LiNbWO6 in P1 | r2SCANh | computed electronic band gap 5.0 eV
SiBCP in R3m | DFT (r2SCAN) | V/N 11 Å^3/atom
HfSeS in R3m | HSE06+D3 | computed electronic band gap 1.1 eV
MgPdO3 in R-3, gap: G0W0, wavelength: 193, thickness: 500 | G₀W₀@r2SCAN | computed G0W0 band gap used for the scissor correction of the spectrum 3.25 eV
Sr4SiBi4 in P-43n, temperature: 300 | r2SCAN+rVV10 | κ_L along c at 300 K (r2SCAN-BTE) 1.11 W/m-K
HgZn2Se3 in Imm2, bands: hse06, direction: fastest, kelvin: 300, field: 100, length: 50 | ensemble Monte Carlo (on r2SCAN's valleys corrected by HSE06) | peak electron drift velocity 1.74 10⁷ cm/s | field E at which electron v_d reaches 90% of v_max 15 kV/cm | field E_peak of maximum electron drift velocity 20 kV/cm | (v_peak − v_d(2E_peak))/v_peak for electrons 34 % | electron v_d (100 kV/cm) 0.68 10⁷ cm/s | average electron energy at 100 kV/cm 1.183 eV
KBaYMoO6 in F-43m, (110) facet | DFT (r2SCAN) | surface energy per unit area 1.2 J/m2
CdSbAs in I212121, temperature: 600, bands: hse06, carriers: holes, doping: 19 | r2SCAN's bands fitted to HSE06's (with spin-orbit coupling) | band gap used in the calculation (HSE06 with spin-orbit coupling) 0.47 eV
Cu3PS4 in I-42m | DFT (r2SCAN) | V/N 17 Å^3/atom; vs experimental value: Cu3PS4 (Pmn21): volume 17.52 Å³/atom (diffraction)
ordered Mg0.5Zn0.5Sb2 in P41 | DFT (r2SCAN) | V/N 34 Å^3/atom
ordered FeGa0.25Al0.75 in Pmmm | DFT (r2SCAN) | crystal density 6.08 g/cm³ | decomposition energy ΔE_d (compound minus competing phases) -4 meV per atom | atomization energy per atom 4.26 eV atom⁻¹ | total DOS at the Fermi energy 0.22 per eV per atom
Sc2ZrNbN4 in P4/mmm | DFT (r2SCAN) | total magnetic moment per atom 0.0 Bohr magnetons per atom
MgNiMnF6 in P42nm, (103) facet | r2SCAN+U | surface energy per unit area 0.8 J/m2
Ti2CuB3 in Cmcm | a learned potential, quasi-harmonic to first order, on a structure that the potential relaxed and DFT didn't | thermal expansion coefficient along the c axis at 300 K from a machine-learned potential 4.7 ×10⁻⁶ K⁻¹
ScGaO3 in I-4m2, temperature: 300 | Boltzmann equation in the hybrid HSE06 | orientationally averaged κ_ph at T = 300 K from the BTE with HSE06 force constants 25.05 W/m-K | smallest principal value of the lattice thermal conductivity tensor at 300 K (HSE06) 15.2 W/m-K | lattice thermal conductivity anisotropy ratio κ_max/κ_min at 300 K (BTE, HSE06) 1.97 | mode-averaged relative phonon linewidth ⟨Γ/ω⟩ (HSE06 + BTE, 300 K) 1.89 % | fractional contribution of the wave-like channel to κ_ph at T = 300 K (BTE, HSE06 force constants) 1.04 %
γ-Y2Si2O7 in P21/c | DFT (r2SCAN) | κ_L along the highest-κ direction at 300 K (r2SCAN, BTE) 6.57 W/m-K | ratio of lattice thermal conductivity to coefficient of linear thermal expansion at 300 K (r2SCAN) 3.71 MW/m
KMgI3 in Pnma | r2SCAN+rVV10 | formation enthalpy -1.4 eV atom⁻¹
LaSeS in P21/c | r2SCAN+rVV10 | computed electronic band gap 0.0 eV
Sc3Hf2TaB12 in P6/mmm, (11-22) facet | DFT (r2SCAN) | work function φ 4.0 eV
ordered W0.5Mo0.5C in P-6m2, (10-12) facet | DFT (r2SCAN) | surface energy per unit area 3.8 J/m2
BaZn2Sb2 in P-3m1 | DFT (r2SCAN) | crystal density 5.84 g/cm³ | decomposition energy ΔE_d (compound minus competing phases) 42 meV per atom | atomization energy per atom 2.64 eV atom⁻¹ | total DOS at the Fermi energy 0.03 per eV per atom
CrSiS3 in C2/m | r2SCAN+rVV10 | V/N 19 Å^3/atom
MnCN2 in P63/mmc, temperature: 300 | DFT (r2SCAN) | proportion of heat-carrying phonon scattering due to four-phonon interactions in an r2SCAN BTE calculation at 300 K 19.0 % | phonon mean free path at which the normalized cumulative κ_L reaches 0.5 (BTE with r2SCAN, T = 300 K) 13.4 nm
Li3BeC2 in Cm | DFT (r2SCAN) | second-largest principal plasma energy ħω_p as a fraction of the largest 0.97 | solar absorptance of a flat surface 62 % | light transmittance τ_v of a layer of thickness 10 nm under daylight illumination 69 % | plasmonic quality factor −ε_1/ε_2 at 633 nm 0.00 | R(633 nm) 26 % | polarised reflectance contrast ΔR at 633 nm 13 points